Simulation summary

Calculations on zinc-blende NbN [F-43m] with r²SCAN yield a volume of 13.4 Å³/atom. In experiments on NbN (Fm-3m), the volume is 10.57 Å³/atom (diffraction).
With PET-OMat-S (machine-learned potential), we obtain for orthorhombic intermetallic TaNbTi2Al12 [Pmmm] a volume of 15.9 Å³/atom.
Calculations on wurtzite AlAs [P63mc] with GGA-PBEsol (remark: doubtful) yield a volume of 22.9 Å³/atom. In experiments on AlAs (F-43m), the volume is 22.67 Å³/atom (diffraction).
Calculations on orthorhombic Ge1 Si1 [Pmma] with GGA-PBEsol yield a volume of 21.3 Å³/atom.
Calculations on fluorite-type CoSi2 [Fm-3m] (-0.5% biaxial strain in the (001) plane) with GGA-PBEsol yield a volume of 12.5 Å³/atom. Measurements on unstrained CoSi2 (Fm-3m) find a volume of 12.87 Å³/atom (diffraction).
Calculations on KAlO2 [Fd-3m] with GGA-PBE yield a volume of 16.5 Å³/atom. As measured, KAlO2 (Pbca) has a volume of 14.35 Å³/atom (300 K, diffraction).
With LDA, we obtain for BiSbS3 [Cm] a volume of 23.3 Å³/atom.
Calculations on α-MgPd3 [I4/mmm] with GGA-PBE yield a volume of 15.6 Å³/atom.
Calculations on trigonal Mo1 S3 Se1 W1 [P3m1] with GFN1-xTB (tight binding) yield a volume of 17.7 Å³/atom.
With SevenNet-0+D3(BJ) (machine-learned potential), we obtain for 15R-zinc monosulfide [R3m] a volume of 19.5 Å³/atom. Experimentally, ZnS (R3m) has a volume of 19.85 Å³/atom (15-layer polytype, diffraction).
Calculations on chalcopyrite CuInSe2 [I-42d] (+0.8% uniaxial strain along [110]) with PBE+D4 yield a volume of 24.6 Å³/atom. Measurements on unstrained CuInSe2 (I-42d) find a volume of 24.29 Å³/atom (diffraction).
With GGA-PBEsol, we obtain for ZnGeN2 [R3m] (at 10 GPa) a volume of 10.9 Å³/atom. Experimentally, ZnGeN2 (Pna21) at ambient pressure has a volume of 11.40 Å³/atom (diffraction).
Calculations on SnIn2Te4 [I-4m2] with GGA-PBEsol yield a volume of 31.2 Å³/atom.
With r²SCAN, we obtain for tetragonal Ge1 S1 Sn1 Te1 [P4/mmm] a volume of 26.4 Å³/atom.
With GGA-PBE, we obtain for TlInSeTe [Ima2] (+1% biaxial strain in the (010) plane) a volume of 33.0 Å³/atom.
With r2SCAN+D3(BJ), we obtain for orthorhombic metatelluric acid [P212121] (-0.75% biaxial strain in the (001) plane) a volume of 10.9 Å³/atom.